{"compound": "hexagonal GeO2", "method": "DFT-PBEsol", "lowest zone-center optical phonon frequency (negative if imaginary) [cm-1]": 118.3, "ε_∞ (isotropic average)": 3.176, "static refractive index n(0) averaged over directions": 1.782, "birefringence n_∥ − n_⊥ relative to the optic axis": 0.033, "measured": "refractive index = 1.735 (quartz), size of the birefringence = 0.04 (hexagonal); GeO2 (P42/mnm): electronic permittivity = 4.4 (along c)"}